First-principles data

## CdZnSe2 (R3m)
Stillinger-Weber (force field) results
average volume per atom: 25 Å^3/atom

## Tl3Mg (P63/mmc)
LDA results
average volume per atom: 25 Å^3/atom

## NbReSi4 (C2/m)
PBE results
average volume per atom: 14 Å^3/atom

## tetragonal AgTe2Se (I4/mmm)
LDA results
average volume per atom: 24 Å^3/atom

## beta-Nb2N (P-31m)
PET-OMat-S (machine-learned potential) results
average volume per atom: 14 Å^3/atom

## tungstenite (WS2) (P63/mmc)
LDA results
average volume per atom: 17 Å^3/atom
expt.: volume = 17.68 Å³/atom (diffraction)

## cubic MgTe (Fm-3m)
PET-OMAD-S (machine-learned potential) results
average volume per atom: 26 Å^3/atom
expt.: MgTe (P63mc): volume = 33.00 Å³/atom (diffraction)

## monoclinic BiSb3SeTe5 (Cm), -4.5% biaxial strain in the (100) plane
PBE+D3 results
average volume per atom: 31 Å^3/atom

## monoclinic Hf4AgZnAl6 (C2/m)
PBEsol results
average volume per atom: 17 Å^3/atom

## ZrTiSe4 (P-4m2)
PBE results
average volume per atom: 23 Å^3/atom
expt.: ZrTiSe4 (P2/m): volume = 23.13 Å³/atom (diffraction)

## orthorhombic Ta3NbO10 (Pmm2), +3% uniaxial strain along [001]
PET-OMat-S (machine-learned potential) results
average volume per atom: 13 Å^3/atom

## Na4SeSO8 (F222), -1.2% uniaxial strain along [100]
r2SCAN+D3(BJ) results
average volume per atom: 13 Å^3/atom

## hexagonal Ni7AuIn4 (P-6m2), at 4 GPa
PBEsol results
average volume per atom: 14 Å^3/atom

## rhombohedral GaAlN2 (R3m), R3m order with 50% unlike pairs
SevenNet-0+D3(BJ) (machine-learned potential) results
average volume per atom: 11 Å^3/atom

## hexagonal InC (P63/mmc)
vdW-DF2 results
remark: doubtful: it relaxed to a cell whose proportions differ from the given one's by over 8%
average volume per atom: 19 Å^3/atom

## ZrTiN2 (R-3m), -2.4% uniaxial strain along [11-20]
PBE results
average volume per atom: 11 Å^3/atom

## Ba3O2Se (P-3m1)
WC results
average volume per atom: 25 Å^3/atom

## NaCl-type SnSe
RPBE results
average volume per atom: 29 Å^3/atom
expt.: volume = 27.27 Å³/atom (diffraction)

## Ba2TiTaO6 (P4/mmm)
PBE results
average volume per atom: 14 Å^3/atom

## rhombohedral Na2SnWO6 (R-3)
PBE results
average volume per atom: 12 Å^3/atom

## rhombohedral LiGaSe2 (R3m), Pm order with 50% unlike pairs
SevenNet-l3i5 (machine-learned potential) results
average volume per atom: 24 Å^3/atom
expt.: LiGaSe2 (Pna21): volume = 22.98 Å³/atom (diffraction)

## trigonal TaNb2N3 (P-3m1), at 5 GPa
r²SCAN results
average volume per atom: 11 Å^3/atom

## hexagonal NiCu (P-6m2)
PBEsol results
remark: doubtful
average volume per atom: 11 Å^3/atom

## monoclinic Ga2InBAs4 (Pm), +1.2% biaxial strain in the (001) plane
SevenNet-l3i5 (machine-learned potential) results
average volume per atom: 23 Å^3/atom